Calculated properties

| Crystal | Space group | Case | Method | Remark | Result | measured |
|---|---|---|---|---|---|---|
| wurtzite MgTe | - | - | r²SCAN+D3 | - | cell volume per atom 33.2 Å3/atom | volume 32.42 Å³/atom (diffraction) |
| VAlTe2O8 | P2_1/c | - | LAK | - | a-axis lattice constant 8.111 angstrom; unit cell dimension b 4.833 angstrom; c 17.802 angstrom; angle β between lattice vectors a and c 112.71 degrees | a = 7.935 Å (298 K, X-ray diffraction, on the paper's own axes) |
| orthorhombic InLaO3 | Pnma | r2SCAN-optimized structure | HISS | - | computed direct band gap 5.19 eV | - |
| Fe2GeO4 | Fd-3m | - | r²SCAN+rVV10 | - | spin magnetic moment μS on the iron atom 3.46 μB | ordered moment 4.05 μB (for Fe, 1.8 K, neutron powder diffraction) |
| B1 NaBr | - | geometry: r2SCAN-rVV10 | G₀W₀@HSE06 | - | computed VBM–CBM gap 7.48 eV | band gap 7.1 eV |
| C15 Rh2Ho | - | - | r²SCAN+D4 | - | formation energy from the elements -0.80 eV per atom | - |
| Ga2Ru | Fddd | r2SCAN-optimized structure | RPA | - | formation energy from the elements -0.47 eV per atom | formation enthalpy -123 kJ/mol (powder, high-temperature direct synthesis calorimetry) |
| rock-salt RbI | Fm-3m | - | r2SCAN meta-GGA | of the electrons alone, at long wavelengths | refraction index 1.63; birefringence Δn 0.000 | refractive index 1.6474 (at 589.3 nm) |
| Ca12Al14O33 | I-4 | - | HSEsol | the highest polar mode's | zone-center TO phonon frequency 946 cm^-1 | - |
| NaAl11O17 | P63/mmc | - | optB86b-vdW | - | G_iso 69.3 GPa; Young's modulus (isotropic average) 181 GPa; ν (polycrystalline) 0.306; elastic constant C11 324 GPa; elastic constant C12 126 GPa; elastic constant C13 66.6 GPa | Young's modulus 210 GPa (beta alumina, ceramic, nominal composition), Poisson's ratio 0.25 (β-Al2O3), C11 351 GPa (beta alumina, single crystal, optical interferometry), C12 136 GPa (beta alumina, single crystal, optical interferometry) |
| hcp Tl | - | - | r²SCAN+rVV10 | - | bulk modulus 37 GPa | bulk modulus 35.9 GPa (298 K, isothermal) |
| 7M weberite Ta2Ca2O7 | - | - | revPBE | - | optical dielectric constant 4.59 | - |
| IrAs3 | Im-3 | - | PBEsol, Reuss's bound at 300 K, on the crystal relaxed again in that | - | bulk modulus 140 GPa | bulk modulus 150 GPa (skutterudite) |
| CsIO3 | R3m | - | revPBE | - | computed VBM–CBM gap 3.60 eV | band gap 4.2 eV (powder) |
| pyrochlore AgSbO3 | - | r2SCAN-optimized structure | HSE06 hybrid DFT | - | computed VBM–CBM gap 2.11 eV | band gap 2.3 eV (powder, spectroscopic ellipsometry) |
| Nb3Se5Cl7 | P2_1/m | - | revPBE+D3 | - | formation energy from the elements -1.01 eV per atom | - |
| rock-salt TiC | Fm-3m | - | BEEF-vdW | - | cell volume per atom 10.2 Å3/atom | volume 10.13 Å³/atom (diffraction) |
| NbF5 | C2/m | - | DFT-LDA | - | a-axis lattice constant 9.241 angstrom; unit cell dimension b 13.988 angstrom; c 4.801 angstrom; angle β between lattice vectors a and c 98.69 degrees | a = 9.627, b = 14.456, c = 5.128 Å (293 K, powder XRD, on the paper's own axes) |
| KFeO2 | Pbca | - | MS2 | - | a-axis lattice constant 5.565 angstrom; unit cell dimension b 11.170 angstrom; c 15.942 angstrom | a = 5.6, b = 11.26, c = 15.941 Å (320 K, neutron powder diffraction, on the paper's own axes) |
| KTaO3 | Pm-3m | on the r2SCAN structure | HSE06 hybrid DFT | - | computed VBM–CBM gap 3.54 eV | band gap 3.5 eV (n-type) |
| Lu | P6_3/mmc | - | RPBE | - | net magnetization 0.00 μB per atom | - |
| bismuthinite (Bi2S3) | - | - | rev-vdW-DF2 | - | formation energy from the elements -0.42 eV per atom | formation enthalpy -143.1 kJ/mol (bismuthinite) |
| sillenite TiBi12O20 | - | - | revPBE+D3 | - | a-axis lattice constant 10.171 angstrom | a = 10.188 Å (X-ray diffraction) |
| Fe3P | I-4 | - | rev-vdW-DF2 | - | spin magnetic moment μS on the iron atom 2.14 μB | ordered moment 1.83 μB (for Fe, neutron diffraction) |